According to r2SCAN meta-GGA, ZrTiTe2 [P-6m2] (m/n superlattice, m = 1, n = 1) has a cell volume per atom of 22.8 A^3/atom.

According to OFR2, Zr2TaSb [P4/mmm] has a cell volume per atom of 20.7 A^3/atom.

At the r2SCAN meta-GGA level, CeIrSi [I41md] shows a cell volume per atom of 20.3 A^3/atom. In the lab, CeIrSi (P213) shows a volume of 20.75 Å³/atom (diffraction).

At the PET-MAD-S 1.6 (machine-learned potential) level, Li2LaYCu4P4 [P-3m1] (m/n superlattice, m = 1, n = 1) shows a cell volume per atom of 15.6 A^3/atom.

At the PET-MAD-S 1.6 (machine-learned potential) level, NbMoAs2 [Imm2] (m/n superlattice, m = 1, n = 1) shows a cell volume per atom of 16.9 A^3/atom.

At the GFN1-xTB (tight binding) level, SnSi3 [I-42d] shows a cell volume per atom of 24.0 A^3/atom.

According to GGA-PBEsol, SnPbTe2 [P4/nmm] (m/n superlattice, m = 4, n = 4) has a cell volume per atom of 32.3 A^3/atom.

According to GGA-PBEsol, Ta2Ti2WRu3 [P4mm] (m/n superlattice, m = 2, n = 2) has a cell volume per atom of 15.2 A^3/atom.

At the GGA-PBEsol level, BaCaCuZn4Ge3 [Pmm2] (m/n superlattice, m = 1, n = 1) shows a cell volume per atom of 19.3 A^3/atom.

At the MEAM (force field) level, FeCo2Ni2 [P4/m] (m/n superlattice, m = 1, n = 1) shows a cell volume per atom of 11.2 A^3/atom.

At the PET-MAD-S 1.6 (machine-learned potential) level, beta-MoGe2 [I4/mmm] shows a cell volume per atom of 15.0 A^3/atom. Measurements on MoGe2 (Pnma) find a volume of 15.65 Å³/atom (diffraction).

According to r2SCAN meta-GGA, Pt3PdCoNiSi3Ge3 [Pm] (m/n superlattice, m = 1, n = 1) has a cell volume per atom of 14.2 A^3/atom.